GaBNAs (P-6m2) by PBE+D3(BJ) (remark: without LO-TO splitting) => highest-frequency Γ mode without LO–TO splitting 910 1/cm
Heusler TiNi2Ga (Fm-3m) by DFT (PBEsol) (remark: without LO-TO splitting) => highest-frequency Γ mode without LO–TO splitting 256 1/cm
B20 PtAl (P213), at 7.5 GPa by DFT (PBEsol) (remark: without LO-TO splitting) => highest-frequency Γ mode without LO–TO splitting 370 1/cm
rutile iridium oxide, at 1.5 GPa by DFT (PBEsol) => mean atomic volume 10.5 Å³ per atom; vs observed: IrO2 (P42/mnm) at ambient pressure: volume = 10.68 Å³/atom (diffraction)
MgGeO3 (R-3c) by PET-MAD-S 1.6 (machine-learned potential) => polycrystalline shear modulus in the Voigt-Reuss-Hill approximation 66.45 GPa, isotropic Young's modulus in the Voigt–Reuss–Hill (VRH) scheme 165.9 GPa, second-order elastic constant C11 260.8 GPa, second-order elastic constant C12 96.88 GPa, second-order elastic constant C13 46.77 GPa, second-order elastic constant C33 146.0 GPa
antifluorite Na2Se (Fm-3m), +1% biaxial strain in the (111) plane, other dimensions held by PBE0@PBE => calculated band-gap energy 3.57 eV
Mo3Ni (Pm-3m) by vdW-DF2 => lowest optical-branch frequency at the BZ center (negative for an imaginary mode) 157.7 1/cm
NaCl-type barium sulfide by PBE0@PBE => calculated minimum direct energy gap 3.877 eV; vs observed: smallest direct gap = 3.94 eV (NaCl structure, 2 K, at X)
Al2BP3 (I-4m2), -1% uniaxial strain along [100] by DFT (r2SCAN) => reciprocal of the direction-averaged inverse hole effective mass 0.345 m0
YGaN2 (P3m1), -1.5% equibiaxial strain in (11-20) by DFT (LDA) => mean atomic volume 14.1 Å³ per atom
rock-salt strontium telluride (Fm-3m), +0.8% equibiaxial strain in (001) by DFT (PBEsol) (remark: doubtful) => electron effective mass m* 0.34 m0
TaNbSi (P3m1) by DFT (PBEsol) => volumetric mass density 9.722 g/cm³, mean nearest-neighbor separation 2.538 angstrom, unit cell dimension a 3.316 angstrom, c 5.414 angstrom, average Si-site bond length (6 nearest neighbors) 2.540 angstrom
TaVW2 (P4/mmm) by DFT (r2SCAN) => bulk modulus B 255 GPa
ZB indium arsenide by DFT (PBEsol) (remark: without LO-TO splitting) => highest-frequency Γ mode without LO–TO splitting 210 1/cm; vs observed: highest zone-centre phonon = 217.3 cm⁻¹ (zinc blende, 300 K, Raman)
NaSbF6 (sodium hexafluoroantimonate) (Fm-3m), at 2.5 GPa by PET-OMat-S (machine-learned potential) => mean atomic volume 17.5 Å³ per atom; vs observed: NaSbF6 (Fm-3m) at ambient pressure: volume = 17.13 Å³/atom (diffraction)
YPd2Si2 (I4/mmm) by DFT (PBEsol) => mean atomic volume 16.6 Å³ per atom
NaYSe2 (R-3m), -0.8% equibiaxial strain in (0001) by DFT (PBE) => calculated band-gap energy 1.73 eV
Hf3ZrNi4Sn4 (P-43m) by PET-OMAD-S (machine-learned potential) => transverse acoustic velocity vT in polycrystalline form 2.649 km s⁻¹, Debye characteristic temperature from elastic data 331.8 K
WC-type niobium nitride (P-6m2), +2% [11-20] uniaxial strain by CHGNet 0.3.0 (machine-learned potential) => E_strained − E_unstrained 2.376 meV atom⁻¹, stress along the uniaxial loading direction (positive for tension) 3.592 GPa
Ta2MoN3 (P-6m2) by DFT (PBEsol) => ab-plane ρ × λ 10.79 10⁻¹⁶ Ω m², c-axis resistivity–mean free path product 16.25 10⁻¹⁶ Ω m², ν (Hill average) 0.262, longitudinal wave velocity of the polycrystalline aggregate 6.929 km s⁻¹, transverse acoustic velocity vT in polycrystalline form 3.935 km s⁻¹, Debye characteristic temperature from elastic data 596.6 K
TaRuCo2 (P4/mmm) by DFT (r2SCAN) => lowest optical-branch frequency at the BZ center (negative for an imaginary mode) 143.8 1/cm
LiAu3 (Pm-3m) by SCAN => mean atomic volume 16.1 Å³ per atom; vs observed: volume = 15.68 Å³/atom (diffraction)
CaCAs2 (R-3m) by GLLB-SC => electron effective mass m* 1.14 m0
TaNbMoC2 (R3m) by DFT (PBEsol) => ab-plane ρ × λ 9.637 10⁻¹⁶ Ω m², c-axis resistivity–mean free path product 7.257 10⁻¹⁶ Ω m², ν (Hill average) 0.280, longitudinal wave velocity of the polycrystalline aggregate 6.744 km s⁻¹, transverse acoustic velocity vT in polycrystalline form 3.729 km s⁻¹, Debye characteristic temperature from elastic data 537.9 K